Computed values

monoclinic Ge2Bi2Te5 (space group Cm, #8) was studied in PBEsol, where its calculated energy gap equals 0.18 eV.
Within PBE+D3(BJ), trigonal ordered GaTe0.5Se0.5 (space group P3m1, #156) (+1.2% equibiaxial strain in (0001)) (remark: doubtful: the gap is so narrow that the bands may be crossed or inverted) is found to have a calculated energy gap of 0.11 eV. In experiments on GaTe0.5Se0.5 (alloy, monoclinic, C2/m), the band gap is 1.8 eV (nanostructure, photoluminescence).
orthorhombic ordered Sn0.5Si0.5O2 (space group Cmmm, #65) (+6.75% shear deformation between [001] and [010]) was studied in GW (G0W0@PBE), where its calculated energy gap equals 4.25 eV.
Within PBE0, body-centered tetragonal zinc monoxide is found to have a calculated energy gap of 3.17 eV. Measurements on ZnO (P63mc) find a band gap of 3.4 eV (298 K).
orthorhombic NbTi2Ge6 (space group C222, #21) (-1% equibiaxial strain in (010)) was studied in TPSS, where its calculated energy gap equals 0.00 eV.
Within HSE06@PBE, rhombohedral ordered Ba0.5Ca0.5F2 (space group R-3m, #166) (+1.5% equibiaxial strain in (11-20)) is found to have a calculated energy gap of 8.58 eV.
Within r2SCAN, SnF2 (space group P41212) (+2% biaxial strain in the (110) plane, other dimensions held) is found to have a calculated energy gap of 3.64 eV.
trigonal ZnGePAs (space group P3m1, #156) was studied in HSEsol, where its calculated energy gap equals 0.00 eV.
Within HSE06@PBE, orthorhombic bromine(III) fluoride (BrF3) (space group Cmc21, #36) (+1% equibiaxial strain in (001)) is found to have a calculated energy gap of 3.76 eV.
Within HSE06@PBE, baddeleyite-type TaNO is found to have a calculated energy gap of 3.31 eV. In experiments on it, the band gap is 2.4 eV (powder, metal-loaded photocatalyst).
Within GFN1-xTB (tight binding), trigonal tungsten sulfide selenide (WSeS) (space group P-3m1, #164) (-1.2% uniaxial deformation along [1-100]) is found to have a calculated energy gap of 1.30 eV. Measurements on WSeS (P3m1) find an optical gap of 1.84 eV (film, 1 layer, photoluminescence band centre).
A 2D slab of SnHfS2Se2 was studied in LDA, where its calculated energy gap equals 0.00 eV.
Within PBEsol, rhombohedral ordered Hg0.6Zn0.4Se0.2Te0.8 (space group R3m, #160) (-1.5% equibiaxial strain in (0001)) is found to have a calculated energy gap of 0.00 eV.
trigonal ordered Hf0.5Zr0.5SnS4 (space group P3m1, #156) (ε_biax = +1.6% in the (0001) plane, all other strains zero) was studied in HSE06@PBE, where its calculated energy gap equals 1.95 eV.
Within PBE+D3(BJ), InAs (space group P4/nmm) is found to have a calculated energy gap of 0.00 eV. Experiment gives InAs (zincblende, F-43m) a band gap of 0.35 eV (298 K, direct).
Within TPSS, wurtzite indium monophosphide (space group P63mc, #186) is found to have a calculated energy gap of 0.68 eV. When InP (P63mc) is measured, the band gap is 1.42 eV (nanostructure, 300 K, photoluminescence).
Within r2SCAN, orthorhombic VTiNb2Si4 (space group Pmm2, #25) (ε = +2.4% along [100], all other strain components zero) is found to have a calculated energy gap of 0.00 eV.
Within r2SCAN, rhombohedral ordered In0.5Ga0.5N (space group R3m, #160) is found to have a calculated energy gap of 0.40 eV. Experimentally, In0.5Ga0.5N (alloy, wurtzite, P63mc) has a band gap of 1.75 eV (film, 295 K, optical absorption).
Within HSE06@PBE, hexagonal Sr2BaCl6 (space group P-6, #174) (-4.5% equibiaxial strain in (0001)) is found to have a calculated energy gap of 6.28 eV.
Within GW (G0W0@PBE), WMo3S5Se3 (space group Pm) is found to have a calculated energy gap of 1.11 eV.
4H-copper (space group P63/mmc, #194) (+0.5% uniaxial deformation along [11-20]) was studied in LDA, where its calculated energy gap equals 0.00 eV. Measurements on unstrained Cu (Fm-3m) find a band gap of 0 eV (a metal, no gap).
Within HSEsol, a 2D slab of NiIBr (+1% equibiaxial in-plane strain) is found to have a calculated energy gap of 2.31 eV.
rhombohedral ordered Na0.5Li0.5NbO3 (space group R3, #146) (-1.6% uniaxial deformation along [0001]) was studied in PBEsol, where its calculated energy gap equals 3.10 eV.
B1 barium monoselenide was studied in GW (G0W0@LDA), where its calculated energy gap equals 2.88 eV. Experiment gives BaSe (Fm-3m) a band gap of 3.58 eV.